With PBE, we obtain for rhombohedral ordered Na₀.₅Li₀.₅Cl₀.₅Br₀.₅ (R3m) (at 0.5 GPa) a static dielectric constant of 11.
Calculations on wurtzite zinc telluride with PBE (remark: doubtful) yield a static dielectric constant of 12. As measured, ZnTe (sphalerite, F-43m) has a static permittivity of 9.67.
With LDA, we obtain for wurtzite aluminum arsenide a static dielectric constant of 11. In the lab, AlAs (zincblende, F-43m) shows a static permittivity of 10.1 (300 K).
With LDA, we obtain for tetragonal ordered Mg₀.₅Zn₀.₅O (P-4m2) (+3.6% shear deformation between [100] and [001]) a static dielectric constant of 7.
Calculations on monoclinic ZrCl₄ (zirconium(IV) chloride) (P2/c) ([100] axis strained uniaxially by -1%) with PBE+D3(BJ) yield a static dielectric constant of 6.
Calculations on orthorhombic ordered Sn₀.₂₅Si₀.₇₅O₂ (Immm) with r2SCAN+D3(BJ) yield a static dielectric constant of 45.
Calculations on zinc-blende gallium(III) nitride (uniaxial ε_[001] = +2.25%, ε⊥ = 0) with PBE yield a static dielectric constant of 12. In experiments on unstrained GaN (zincblende, F-43m), the static permittivity is 9.3.
Calculations on wurtzite AlN (P63mc) (-0.75% biaxial strain in the (0001) plane) with PBEsol yield a static dielectric constant of 9. In experiments on unstrained AlN (wurtzite, P63mc), the static permittivity is 8.8.
Calculations on trigonal ordered CuGa₀.₅In₀.₅O₂ (P-3m1) with PBEsol (remark: doubtful) yield a static dielectric constant of 10.
Calculations on NaCl-type magnesium selenide with r2SCAN yield a static dielectric constant of 17.
Calculations on orthorhombic Ga₂BP₃ (Imm2) with r2SCAN+D4 yield a static dielectric constant of 11.
Calculations on KNaF2 (R-3m) with PBE yield a static dielectric constant of 6.
Calculations on wurtzite magnesia (P6₃mc) (+2.25% biaxial strain in (0001), no Poisson relaxation) with PBE yield a static dielectric constant of 7. In experiments on unstrained MgO (periclase, Fm-3m), the static permittivity is 9.65 (at 1 MHz).
Calculations on marcasite-type osmium diphosphide ([010] axis strained uniaxially by +1.6%) with r2SCAN (remark: doubtful) yield a static dielectric constant of 27.
Calculations on tetragonal NaLuSSe (I4₁md) ([110] axis strained uniaxially by +1.5%) with r2SCAN+D3(BJ)-ATM yield a static dielectric constant of 18.
With PBE, we obtain for cesium silver indium chloride double perovskite (Fm-3m) (remark: doubtful) a static dielectric constant of 11.
With PBE, we obtain for HfZrO4 (Cmmm) (+0.5% biaxial strain in the (001) plane) a static dielectric constant of 35. In the lab, Hf0.5Zr0.5O2 (ferroelectric orthorhombic, Pca21) shows a static permittivity of 40 (film, 10 nm, C-V measurement).
Calculations on trigonal Sc₂GaN₃ (P3m1) with PBEsol yield a static dielectric constant of 13.
With PBEsol, we obtain for monoclinic Cd₂MgSeTe₂ (Cm) ([010] axis strained uniaxially by +1.5%) (remark: doubtful) a static dielectric constant of 10.
With PBE, we obtain for tetragonal CdF₂ (cadmium(II) fluoride) (P4₂/mnm) a static dielectric constant of 8. As measured, CdF2 (fluorite, Fm-3m) has a static permittivity of 8.33 (298 K).
With PBE, we obtain for tetragonal strontium dicarbide (I4/mmm) a static dielectric constant of 10.
Calculations on orthorhombic ordered In₀.₅Al₀.₅P₀.₅As₀.₅ (Pmm2) with PBEsol (remark: doubtful) yield a static dielectric constant of 13.
Calculations on wurtzite cadmium sulphide (P6₃mc) (-2.4% biaxial strain in (0001), no Poisson relaxation) with PBE (remark: doubtful) yield a static dielectric constant of 9. In the lab, unstrained CdS (P63mc) shows a static permittivity of 9.53 (single crystal, SAW substrate).
Calculations on orthorhombic ordered Ge₀.₅Si₀.₅O₂ (Cmmm) (uniaxial ε_[100] = +2%, ε⊥ = 0) with PBE yield a static dielectric constant of 15.
Calculations on half-Heusler NiHfSi (-1.5% (001) biaxial strain) with PBE (remark: doubtful) yield a static dielectric constant of 24.
Calculations on MgGa2GeN4 (I-4) (+3% biaxial strain in the (110) plane) with PBEsol yield a static dielectric constant of 11.
Calculations on hexagonal lanthana (P-3m1) ([0001] axis strained uniaxially by +2%) with PBE yield a static dielectric constant of 32. Experiment gives unstrained La2O3 (hexagonal, P-3m1) a static permittivity of 30.
With LDA, we obtain for wurtzite aluminum antimonide (+0.75% (0001) biaxial strain) (remark: doubtful) a static dielectric constant of 13. In experiments on unstrained AlSb (F-43m), the static permittivity is 11 (300 K).
Calculations on rhombohedral InNaS₂ (R-3m) with PBEsol yield a static dielectric constant of 15.
With PBE, we obtain for RbO3I (R3m) a static dielectric constant of 8.
With PBEsol, we obtain for orthorhombic SrCl₂ (strontium chloride) (Pnnm) (remark: doubtful: the cell may not be fully relaxed) a static dielectric constant of 7. In experiments on SrCl2 (Fm-3m), the static permittivity is 9.19 (298 K).
With PBEsol, we obtain for CdZnS2 (P3m1) (+2% uniaxial strain along [0001], other dimensions held) (remark: doubtful) a static dielectric constant of 10.